DFT results

Crystal; Space group; Case; Theory; Mean atomic volume [Å3/atom]; measured
Ba6Sn2C; Fm-3m; -; r²SCAN; 39; -
LiAlTe2; I-42d; -; r2SCAN+rVV10; 30; -
rhombohedral thallium metavanadate; R-3; -; r2SCAN+rVV10; 16; -
ZnNi(CN)4; Pccm; -; r²SCAN; 18; -
triclinic CsTl7(TeO3)4; P1; -; r2SCAN+rVV10; 21; -
hexagonal HgCd; P6/mmm; -; r2SCAN+rVV10; 24; -
TaB; Pnma; -; GGA-PBEsol; 11; TaB (Cmcm): volume = 11.21 Å³/atom (diffraction)
TlCa6Cl13; R-3; -; r²SCAN; 31; -
rhombohedral Be3ZnPo4; R3m; -; r²SCAN; 27; -
orthorhombic TiOI; Pmmn; -; rev-vdW-DF2; 21; -
rhombohedral LiInHfBr6; R3; -; r²SCAN; 32; -
cubic scandium; Fm-3m; nonmagnetic calculation; r2SCAN+rVV10; 25; Sc (Fm-3m): volume = 23.41 Å³/atom (diffraction)
tetragonal LiCrS2; I4_1/amd; -; r2SCAN+rVV10; 15; LiCrS2 (P-3m1): volume = 15.57 Å³/atom (diffraction)
rhombohedral CdSi(BO3)2; R-3; -; r²SCAN; 9; -
hexagonal LiGaSn; P-6m2; -; r²SCAN; 21; -
LiLaBiSb; Cmcm; -; r2SCAN+rVV10; 28; -